## LaSn₃ in No. 63
DFT (LDA) results
bulk modulus: 64 GPa
measured: LaSn3 (Pm-3m): bulk modulus 51.5 GPa (295 K, from elastic constants of the neutron phonon dispersion)

## CoRuSi₂ in No. 123
DFT (r2SCAN) results
bulk modulus: 252 GPa

## HfCl₂ in No. 194
r2SCAN+rVV10 results
bulk modulus: 43 GPa

## Rb₆In₃As₅ in No. 64
r2SCAN+rVV10 results
bulk modulus: 22 GPa

## rocksalt YbO
DFT (r2SCAN) results
bulk modulus: 132 GPa
measured: bulk modulus 130 GPa (give or take 10, by x-ray diffraction under pressure)

## LiYSnBi in No. 129
DFT (r2SCAN) results
bulk modulus: 44 GPa

## Ti₂O₃ in No. 73
r2SCAN+U results
bulk modulus: 198 GPa
measured: Ti2O3 (R-3c): bulk modulus 208 GPa

## Tl2Ba2Mg11Sb2F34 in P-1
DFT (r2SCAN) results
bulk modulus: 61 GPa

## K2Ge2TaNbO10 in Pc
DFT (r2SCAN) results
bulk modulus: 67 GPa

## CaFe₃NiP₁₂ in No. 148
DFT (r2SCAN) results
bulk modulus: 156 GPa

## RhPdIn₂ in No. 123
r2SCAN+rVV10 results
bulk modulus: 159 GPa

## CsZnSb in P63/mmc
r2SCAN+rVV10 results
bulk modulus: 29 GPa

## Zn₃BeS₄ in No. 115
DFT (r2SCAN) results
bulk modulus: 83 GPa

## AlBPN in No. 160
DFT (r2SCAN) results
bulk modulus: 176 GPa

## Hf₃B₃N in No. 166
DFT (r2SCAN) results
bulk modulus: 242 GPa

## Sn₄Sb in No. 166
DFT (r2SCAN) results
bulk modulus: 50 GPa

## Lu3TaO7 in C2221
DFT (r2SCAN) results
bulk modulus: 160 GPa

## AgBiTe₂ in No. 166
r2SCAN+rVV10 results
bulk modulus: 56 GPa

## LaCoBN in No. 129
DFT (r2SCAN) results
bulk modulus: 172 GPa

## Tb₂Al in No. 62
DFT (r2SCAN) results
bulk modulus: 56 GPa

## Hf₃O in No. 162
DFT (PBEsol) results
bulk modulus: 162 GPa

## BeZn₃Al₄Sb₄Te₄ in No. 6
r2SCAN+rVV10 results
bulk modulus: 55 GPa

## GaAl₂SI₅ in No. 2
DFT (r2SCAN) results
bulk modulus: 5 GPa

## Cs₂PdI₂Cl₄ in No. 139
r2SCAN+rVV10 results
bulk modulus: 20 GPa